Calculated properties

rhombohedral CaNi4S8 (#166) by PBEsol+DMFT => largest lasting moment of a d shell in the paramagnet 0.513 μB, largest instantaneous moment of a d shell 1.142 μB, mass enhancement of the quasiparticles 1.352
monoclinic CuHg2InSe4 (#8) by DFT-r2SCAN (remark: without LO-TO splitting) => highest zone-center phonon 202 cm-1
orthorhombic Zn2ZrO4 (#74) by DFT-HSE06 => lowest optical phonon at the zone centre (negative if imaginary) 47.51 cm⁻¹
Ti3Co2Cu (P4/mmm), -1.5% biaxial strain in the (001) plane by rMS-RPBEl => magnetic moment 0.18 μB/atom
trigonal MgCdSSe (#156), at p = 4 GPa by TPSSh => volume 24.3 Å³/atom
hexagonal TiSi2C3 (#186), under uniaxial strain of +2% in the [0001] direction by DFT-r2SCAN => mean transverse strain -0.307 %
rhombohedral CsTlPb2Cl6 (#146) by DFT-PBEsol => elastic Debye temperature 113.3 K
triclinic AlPOTe2Se (#1) by DFT-PBEsol => volume 26.2 Å³/atom
orthorhombic Ca2RhCuGa (#44) by r2SCAN+SOC => formation energy -0.49 eV/atom
La2AlTe (P4/mmm) by DFT-PBEsol => volume 32.0 Å³/atom
tetragonal V2Sn (#139), ε_biax = -2% in the (100) plane by DFT-PBEsol => density of states within about 0.2 eV of the Fermi level 0.657 states/eV per atom, mean Fermi velocity 3.282 10⁵ m/s, energy relative to the unstrained cell 9.796 meV/atom, mean in-plane stress, positive in tension -5.243 GPa
Ir4SbAs3Se4 (R3) by N12 => volume 17.9 Å³/atom
tetragonal ScZr4TaSi4 (#83) by rev-vdW-DF2 (remark: doubtful: it includes the strain energy of another functional's geometry) => formation energy -0.84 eV/atom
orthorhombic Cs4Cd2SnSi (#38) by DFT-HSE06 (remark: without LO-TO splitting) => highest zone-center phonon 280 cm-1
monoclinic KH2PO3S (#8) by MS0 => computed band gap 5.46 eV
Hf2GeN4 (I-42d), -2.4% uniaxial strain along [001] by DFT-PBEsol => lowest optical phonon at the zone centre (negative if imaginary) 75.88 cm⁻¹, mean electronic relative permittivity 7.887, long-wavelength refractive index (mean over directions) 2.808, birefringence (extraordinary less ordinary index) 0.093
trigonal Al6NP2As3 (#156) by DFT-r2SCAN => density 3.220 g/cm³, mean distance to the nearest neighbour 2.281 Å, lattice constant a 3.829 Å, lattice constant c 18.78 Å, mean distance from the Al site to its first shell of neighbours 2.342 Å
cubic Sr2Sn (#225), at p = 4 GPa by DFT-PBEsol => volume 36.7 Å³/atom [experiment: Sr2Sn (Pnma) at ambient pressure: volume = 37.95 Å³/atom (diffraction)]
Sc2SSe2 (Immm) by MACE-MPA-0 (machine-learned potential) => formation energy -1.76 eV/atom
dhcp copper by DFT (LDA) => volume 10.9 Å³/atom [experiment: Cu (Fm-3m): volume = 11.58 Å³/atom (diffraction)]
orthorhombic Sc2Se3 (scandium(III) selenide) (#71), under uniaxial strain of +0.5% in the [010] direction by DFT-r2SCAN => volume 24.7 Å³/atom
Rb5Li3O4 (P-43m) by DFT-PBEsol => electron effective mass 0.40 m_e
tetragonal AgIn2PS2 (#119) by PET-MAD-S 1.6 (machine-learned potential) => lowest optical phonon at the zone centre (negative if imaginary) 34.80 cm⁻¹, mean lattice thermal conductivity at 300 K 1.323 W/(m K), lattice thermal conductivity across the c axis at 300 K 1.721 W/(m K), mean lattice thermal conductivity at 300 K with a single isotope of each element 1.326 W/(m K)
orthorhombic CaGa2Se2Te2 (#66) by DFT-HSE06 => computed smallest direct gap 1.941 eV
monoclinic HfSnS3Se (#6) by rVV10 => computed band gap 0.00 eV
tetragonal NiCu2Al (#123) by r2SCAN+rVV10 => density of states within about 0.2 eV of the Fermi level 0.443 states/eV per atom, mean Fermi velocity 5.802 10⁵ m/s
trigonal Li2BaTe2 (#164) by DFT (LDA) => volume 29.1 Å³/atom
hexagonal ScZn2 (#191) by DFT-PBEsol => elastic constant C33 110.9 GPa, elastic constant C44 53.27 GPa, Drude plasma energy (mean over directions) 5.627 eV, Drude plasma energy (in the basal plane) 4.905 eV, Drude plasma energy (along c) 6.846 eV, resistivity times mean free path, ρλ (mean over directions) 9.105 10⁻¹⁶ Ω m²
orthorhombic TiWN (#74) by DFT-r2SCAN => resistivity at 300 K 32.0 μΩ cm
Ba2MnO3 (Immm), on the lattice of Sr2MnO3 by DFT (LDA) => density of states within about 0.2 eV of the Fermi level 0.211 states/eV per atom, spin polarisation near the Fermi level -38.83 %, largest spin moment on one atom 2.778 μB
trigonal MgZn2Te3 (#156) by DFT-PBEsol => volume 29.6 Å³/atom
monoclinic Ag5Sn (#5) by PET-OMAD-S (machine-learned potential) => lowest optical phonon at the zone centre (negative if imaginary) 62.07 cm⁻¹